Calculated properties

Task: estimate the r²SCAN result for Sc5Zr3 (Amm2) (remark: the magnetic order is undecided).
Answer: largest site-resolved magnetic moment 0.19 Bohr magnetons, net magnetization 0.10 T, absolute spin polarisation at the Fermi level 16 % and FM stabilisation energy against the most favourable competing order 1 meV per magnetic atom

Q: What does r²SCAN give for the AlCsSb4(103) surface (Pnma) (remark: perhaps lowered by a distortion)?
A: The γ_surf is 0.43 J/m^2.

Q: What does r2SCAN+rVV10 give for AsIn4P3 (Pmn21)?
A: The shear modulus of elasticity is 32 GPa and the Young's modulus E is 83 GPa.

Task: estimate the evGW0 result for Ge11Si5O32 (Cmmm).
Answer: calculated energy band gap 5.16 eV

Q: What does r²SCAN give for S3TeW2 (P3m1)?
A: The average volume per atom is 20.7 A^3/atom.

Task: estimate the r²SCAN result for Ag3O6Os (R-3).
Answer: formation energy per atom -0.49 eV/atom

Task: estimate the HSE06 result for Ge2Na2O7Zr (P-1).
Answer: calculated direct band gap 5.71 eV

Q: What does r²SCAN give for Sc3PdAl2 (Fd-3m)?
A: The shear modulus of elasticity is 54 GPa and the Young's modulus E is 137 GPa.

Q: What does r²SCAN give for Bi2Gd3O8 (Cm)?
A: The formation energy per atom is -2.60 eV/atom.

Q: What does r²SCAN give for BiHfMn (P4/nmm)?
A: The density is 11.60 g/cc, the energy relative to competing phases is 179 meV/atom, the energy of cohesion is 3.97 eV/atom and the total DOS at the Fermi energy is 0.35 per eV per atom.

Q: What does r²SCAN give for Hf4N5 (I4/m)?
A: The shear modulus of elasticity is 150 GPa and the Young's modulus E is 369 GPa.

Task: estimate the LDA result for Ba2Co7As24 (R-3).
Answer: calculated energy band gap 0.00 eV

Q: What does r²SCAN give for Ge2LaO7Y (Imma)?
A: The compression modulus is 202 GPa.

Q: What does r²SCAN give for the BBi18In5Zr30(10-12) surface (P-31m)?
A: The γ_surf is 1.18 J/m^2.

Task: estimate the r2SCAN+rVV10 result for K3TeF (Pm-3m).
Answer: average volume per atom 28.3 A^3/atom

Task: estimate the HSE06 result for N24Si7Sn5Zn12 (P1).
Answer: calculated energy band gap 3.16 eV

Task: estimate the HSE06 result for CrF2O4Sn (C2/m).
Answer: calculated energy band gap 3.66 eV

In the lab, Bi2O3 (P-421c) shows a volume of 16.91 Å³/atom (diffraction).
Q: What does HSE06 give for bismuth oxide (Pa-3) (nonmagnetic calculation)?
A: The average volume per atom is 18.8 A^3/atom.

Q: What does r²SCAN give for the Cu3Ga4Se8(100) surface (Pm) (remark: on the CuSe2 side of (100), O next to Ga, H to Se)?
A: The dissociative adsorption barrier of gas-phase H2O (r2SCAN) is 1.14 eV, the ΔE‡_diss(H2O*, r²SCAN) is 1.57 eV, the r2SCAN TS energy for H2O dissociation relative to the gas-phase molecule and clean surface is 1.14 eV and the energy of dissociatively adsorbed H2O with adjacent fragments, using the r²SCAN functional is 0.91 eV.

Q: What does r2SCAN+rVV10 give for Cs3GeTe3 (C2/c)?
A: The compression modulus is 13 GPa.

Task: estimate the r²SCAN result for Al3LaTe6 (I422).
Answer: shear modulus of elasticity 18 GPa and Young's modulus E 43 GPa

When IrSbS (P213) is measured, the density is 10.5 g/cm³ (tolovkite).
Q: What does r2SCAN+rVV10 give for tolovkite (IrSbS) (P213)?
A: The density is 10.34 g/cc, the energy relative to competing phases is -118 meV/atom and the energy of cohesion is 5.05 eV/atom.

Task: estimate the r²SCAN result for Au38CsY18 (P4/mmm).
Answer: density 12.39 g/cc, energy relative to competing phases 31 meV/atom, energy of cohesion 4.45 eV/atom and total DOS at the Fermi energy 0.40 per eV per atom

Task: estimate the HSEsol result for Ge2Na3S8Y7 (P1).
Answer: formation energy per atom -1.87 eV/atom